DFT results

crystal & space group & case & experiment & functional & remark & result \\
\hline
MoZrTaS$_{6}$ & - & nanosheet & - & DFT-PBE & - & net magnetic moment μ 0.2 μB per atom \\
K$_{2}$Fe$_{3}$Ge$_{5}$O$_{14}$ & P-1 & - & - & DFT-r2SCAN & - & net magnetic moment μ 0.2 μB per atom \\
In$_{5}$Al$_{2}$N$_{7}$ & R-3m & - & - & PET-MAD-S 1.6 (machine-learned potential) & - & shear modulus (VRH average) 110.9 GPa; aggregate Young's modulus Y (VRH) 281.6 GPa; elastic stiffness constant C$_{11}$ 368.6 GPa; elastic stiffness constant C$_{12}$ 149.5 GPa; elastic stiffness constant C$_{13}$ 92.44 GPa; elastic stiffness constant C$_{33}$ 431.1 GPa \\
Ti$_{2}$Si$_{3}$C$_{5}$ & R3m & biaxially strained by +3% in the (0001) plane & - & DFT-PBE & - & harmonic mean of the directional hole effective masses 1.686 m₀; strain energy per atom 24.80 meV/atom; average in-plane stress (tensile positive) 10.94 GPa \\
NaAu$_{2}$ & Fd-3m & - & - & DFT-PBEsol & - & lowest optical phonon frequency at Γ (imaginary shown as negative) 54.23 1/cm \\
NiMnSb & I-4m2 & lattice fixed to that of AuMnSb & unstrained NiMnSb (F-43m): ordered moment = 3.85 μB (for Mn, XMCD sum rules) & WC & - & near-Fermi-level density of states (DOS, window half-width ≈ 0.4 eV) 0.636 states/eV per atom; highest spin moment of any atom 4.162 μ_B \\
Li$_{2}$Ag & P6/mmm & - & - & DFT-PBE & - & formation energy -0.2 eV per atom \\
AgNiTaO$_{4}$ & P4$_{3}$22 & - & - & PBE+U & - & cell parameter a 6.486 angstrom; lattice parameter c 8.474 angstrom \\
TiWVN$_{3}$ & Imm2 & - & - & DFT (LDA) & - & near-Fermi-level density of states (DOS, window half-width ≈ 0.2 eV) 0.611 states/eV per atom \\
CsLiPb$_{2}$Cl$_{6}$ & P4/mmm & under 1.5 GPa pressure & - & DFT (LDA) & - & harmonic mean of the directional hole effective masses 0.308 m₀ \\
Cd$_{2}$SeS & P-4m2 & uniaxial [100] strain of +2% & - & CHGNet 0.3.0+D3(BJ) (machine-learned potential) & without LO-TO splitting & highest-frequency Γ mode without LO–TO splitting 226 1/cm \\
ZnSnO$_{2}$ & Imma & under 6 GPa pressure & - & DFT-PBE & - & calculated direct band gap 1.272 eV \\
Fe$_{3}$Co$_{8}$Pd & P2/m & - & - & PET-OMat-S (machine-learned potential) & - & shear modulus (VRH average) 70.48 GPa; aggregate Young's modulus Y (VRH) 186.0 GPa \\
InBSb$_{2}$ & P3m1 & - & - & DFT (LDA) & - & lowest optical phonon frequency at Γ (imaginary shown as negative) 33.57 1/cm \\
GaAlPSb & Pmm2 & lattice fixed to that of GaAlAsSb & - & SevenNet-0 (machine-learned potential) & without LO-TO splitting & highest-frequency Γ mode without LO–TO splitting 318 1/cm \\
Ga₄TeSeS₂ & - & sheet & - & PBEsol+D3(BJ) & doubtful & IP 5.4 eV \\
PdAuBi$_{8}$ & C222 & uniaxial [010] strain of -2.25% & - & PET-OMat-S (machine-learned potential) & - & strain energy per atom 2.573 meV/atom; stress along the uniaxial loading direction (positive for tension) -1.313 GPa \\
manganese telluride & P6$_{3}$/mmc & under 6 GPa pressure & - & DFT-r2SCAN & doubtful & near-Fermi-level density of states (DOS, window half-width ≈ 0.2 eV) 0.239 states/eV per atom \\
SiTeI$_{2}$ & C2/m & - & - & rev-vdW-DF2 & doubtful & average volume per atom 34 Å³ per atom \\
Zr$_{3}$Mo$_{2}$N$_{5}$ & R-3m & - & - & DFT-PBEsol & - & density 8.108 g/cm3; average nearest-neighbor distance ⟨d$_{NN}$⟩ 2.212 angstrom; cell parameter a 3.168 angstrom; lattice parameter c 37.87 angstrom; avg. NN distance at the Zr site (6 neighbors) 2.242 angstrom \\
willemite-II silicon nitride & - & under 1.5 GPa pressure & - & optB88-vdW & doubtful: it includes the strain energy of another functional's geometry & enthalpy relative to the P31c phase 70.59 meV/atom \\
ZrTiO4 & I-4m2 & - & - & DFT (LDA) & - & average volume per atom 12 Å³ per atom \\
La2MoN2O2 & P-6m2 & at 10 GPa & - & DFT-PBEsol & - & relative volume variation -5.361 % \\
Ba$_{3}$SnNb$_{2}$O$_{9}$ & P-3m1 & - & - & DFT-PBEsol & - & calculated band gap 1.1 eV \\